Simulation summary

DFT-r2SCAN run on KClF6 (R-3), +2.25% uniaxial strain along [11-20] finished: ε(0) = 11.7
rVV10 run on PoS2 (P-1) finished: Γ-point frequency of the computational cell's topmost phonon branch = 363.7 1/cm
HSEsol run on Hf3Ta5V4 (I4mm) finished: density of electronic states g(E) within roughly 0.4 eV on either side of the Fermi level = 0.889 states/eV per atom, formation energy referenced to the P4/nmm phases of Ta2V and Hf2V = 43.90 meV per atom
DFT-PBEsol run on Sr2Co3Ge (R-3m) finished: transverse sound velocity vt of the polycrystalline aggregate = 1.925 km/s, Debye temperature derived from elastic moduli = 251.4 K
HSEsol run on Cu2SiS2Te (Imm2), at 8 GPa finished: calculated electronic band gap = 1.54 eV
optB88-vdW run on RuPtAl2 (P4/mmm) (remark: without LO-TO splitting) finished: highest phonon wavenumber at q = 0 (without LO–TO splitting) = 320 1/cm
DFT-PBEsol run on AuCdCuZn (F-43m) finished: density of electronic states g(E) within roughly 0.2 eV on either side of the Fermi level = 0.247 states/eV per atom, average Fermi velocity = 13.72 10⁵ m/s, Voigt–Reuss–Hill shear modulus = 20.92 GPa, E_Hill = 59.49 GPa, C11 = 128.0 GPa, C12 = 126.8 GPa
DFT-HSE06 run on Sr4Ti3O10 (I4/mmm), +0.8% biaxial strain in the (110) plane finished: calculated electronic band gap = 3.27 eV; vs experimental value: Sr4Ti3O10 (I4/mmm): band gap = 3.39 eV (film, 49.3 nm, in the basal plane, ellipsometry and reflectivity)
DFT-HSE06 run on La6MnZnN2 (I4/mmm), -2.4% biaxial strain in the (110) plane finished: magnetic moment per atom = 0.22 μB/atom
DFT-PBEsol run on BaLaZnIn3 (P3m1) finished: density of electronic states g(E) within roughly 0.4 eV on either side of the Fermi level = 0.431 states/eV per atom, Voigt–Reuss–Hill shear modulus = 27.90 GPa, E_Hill = 67.18 GPa, Γ-point frequency of the computational cell's topmost phonon branch = 159.2 1/cm, Hill-averaged Poisson ratio = 0.204, speed of sound (longitudinal, polycrystalline) = 3.364 km/s
DFT-r2SCAN run on SrCu2Sn2 (C2/m) finished: minimum first-shell distance around Sr = 3.186 Å, longest Sr–neighbour distance in the first coordination sphere = 3.876 Å
DFT-HSE06 run on Zr3FeZn2 (P4/mmm) finished: calculated electronic band gap = 0.00 eV
Stillinger-Weber (force field) run on ZnS (P3m1), -1% biaxial strain in the (10-10) plane (remark: without LO-TO splitting) finished: highest phonon wavenumber at q = 0 (without LO–TO splitting) = 478 1/cm; vs experimental value: unstrained ZnS (F-43m): highest zone-centre phonon = 277 cm⁻¹ (Raman scattering at room temperature)
DFT (LDA) run on SrGe2S3 (P-3m1) finished: C13 = 52.62 GPa, C33 = 114.6 GPa, C44 = 63.96 GPa, Hill-averaged Poisson ratio = 0.242, speed of sound (longitudinal, polycrystalline) = 5.469 km/s, transverse sound velocity vt of the polycrystalline aggregate = 3.189 km/s
r2SCAN+D3(BJ)-ATM run on BaSr2Cu6Al3 (C2/m) finished: formation energy referenced to the R-3m phases of BaCu2Al and SrCu2Al = 3.854 meV per atom
DFT (LDA) run on TaSiBi (P4/nmm) (remark: doubtful) finished: density of electronic states g(E) within roughly 0.2 eV on either side of the Fermi level = 0.287 states/eV per atom
PBEsol+DMFT run on Cs2MnCl4Br2 (I4/mmm) finished: maximum long-time d-shell magnetic moment in the paramagnetic phase = 3.305 μ_B, largest equal-time local magnetic moment of any d shell = 3.512 μ_B
DFT-r2SCAN run on YInAl2N4 (I-4), +3% biaxial strain in the (001) plane finished: lattice parameter along the a axis = 4.992 Å, lattice constant c = 8.509 Å, D_calc = 4.914 g/cm³, mean nearest-neighbour (NN) spacing = 1.986 Å, minimum first-shell distance around Y = 2.267 Å, longest Y–neighbour distance in the first coordination sphere = 2.267 Å
DFT-HSE06 run on MnO (P63mc), on the lattice of CdO finished: largest single-site spin moment (m_max) = 4.455 μ_B; vs experimental value: unstrained MnO (Fm-3m): ordered moment = 4.892 μB (for Mn, bulk)
PET-OMat-S (machine-learned potential) run on ZrMoSi2 (P21/m) (remark: doubtful: it relaxed to a cell whose proportions differ from the given one's by over 8%) finished: minimum optical phonon frequency ω_min at the Γ point (imaginary modes negative) = 143.3 1/cm
CAM-B3LYP run on SrCdSn2P4 (I-4) finished: calculated Eg^dir = 3.294 eV
DFT-r2SCAN run on Sc2InGaN4 (Pm) finished: calculated electronic band gap = 2.01 eV
PET-OMat-S (machine-learned potential) run on ZrV3B4 (Pmm2) finished: minimum optical phonon frequency ω_min at the Γ point (imaginary modes negative) = 156.1 1/cm
GLLB-SC run on ScYSe3 (P21/m) finished: harmonic mean of the directional hole effective masses = 0.626 mₑ
DFT-HSE06 run on GaSb (P42/mnm) (remark: without LO-TO splitting) finished: highest phonon wavenumber at q = 0 (without LO–TO splitting) = 237 1/cm; vs experimental value: GaSb (zinc blende, F-43m): highest zone-centre phonon = 225.6 cm⁻¹ (Raman scattering)
DFT-HSE06 run on Ga4PAs2Sb (I-4) finished: minimum optical phonon frequency ω_min at the Γ point (imaginary modes negative) = 79.29 1/cm
DFT-PBEsol run on CsZnCuSe2 (Cmme) finished: ΔEf = -0.69 eV atom⁻¹
DFT-PBEsol run on Cu4SnSb (R-3m) (remark: without LO-TO splitting) finished: highest phonon wavenumber at q = 0 (without LO–TO splitting) = 234 1/cm
PET-OMat-S (machine-learned potential) run on Ta2Nb2VN5 (P-6m2) finished: Voigt–Reuss–Hill shear modulus = 211.4 GPa, E_Hill = 521.0 GPa, C11 = 605.6 GPa, C12 = 180.3 GPa, C13 = 146.5 GPa, C33 = 767.0 GPa
AM05 run on alpha-WO3 (P4/ncc), -3% uniaxial strain along [110] finished: atomic volume = 13.1 Å3/atom; vs experimental value: unstrained WO3 (P4/ncc): volume = 13.74 Å³/atom (diffraction)
MACE-MPA-0 (machine-learned potential) run on La3Y3Li3Mg2Al (Imm2), on the lattice of La3Y3Zn3Mg2Al (remark: without LO-TO splitting) finished: highest phonon wavenumber at q = 0 (without LO–TO splitting) = 272 1/cm
DFT-r2SCAN run on CoPt2Ni2 (I4mm) finished: atomic volume = 12.7 Å3/atom